Benchmark for Cs2PuO2Cl4 (C2/m)

Volume: experiment: 28.58 Å³/atom (100 K, diffraction); 29.50 Å³/atom (141 K, diffraction) | calculated: DFT (PBEsol) 28.32 Å³/atom; SevenNet-0 (machine-learned potential) 32.01 Å³/atom; r2SCAN+U 29.96 Å³/atom; r2SCAN+rVV10 28.23 Å³/atom; PET-OMat-S (machine-learned potential) 32.64 Å³/atom